## Rb2TiCl2Br4 [C2/m]
PET-MAD-S 1.6+D3(BJ) (machine-learned potential) results
volume: 29.7 Å³ per atom

## Bi3Ga3Cd3SeS2 [Cm]
DFT (LDA) results
volume: 27.9 Å³ per atom

## CuAl2Co [P4/mmm]
HISS results
remark: doubtful
volume: 12.4 Å³ per atom

## NiYAs [P6_3/mmc]
TPSS results
volume: 18.0 Å³ per atom

## SnCu3 [Pm-3m]
DFT-HSE06 results
volume: 14.5 Å³ per atom
lab value: SnCu3 (Cmcm): volume = 14.29 Å³/atom (293 K, diffraction)

## MgTlBiCl6 [P312], -1.2% biaxial strain in the (11-20) plane
r²SCAN+rVV10+SOC results
volume: 29.6 Å³ per atom

## AlIn4Sb5 [I-4m2]
DFT-r2SCAN results
volume: 34.0 Å³ per atom

## Cd3MgSTe3 [Pm]
DFT-r2SCAN results
volume: 32.1 Å³ per atom

## Lu2Ba3O6 [I4/mmm]
r²SCAN-L results
volume: 18.0 Å³ per atom

## BaCrNiAs2 [I-4m2], +3.6% biaxial strain in the (100) plane
DFT-PBEsol results
volume: 20.8 Å³ per atom

## ZnPtMg2 [P4/mmm]
TM results
volume: 15.9 Å³ per atom

## ScLaF6 [Fm-3m]
BEEF-vdW results
volume: 21.4 Å³ per atom

## Ge3C [P3m1], -1.6% biaxial strain in the (10-10) plane
DFT (LDA) results
volume: 16.5 Å³ per atom

## Ga2Al3As5 [Imm2]
DFT-PBEsol results
volume: 22.8 Å³ per atom

## TiSn2S3Se3 [P3m1]
optB88-vdW results
volume: 24.1 Å³ per atom

## SnOs2Ti [Fm-3m]
DFT-HSE06 results
volume: 15.4 Å³ per atom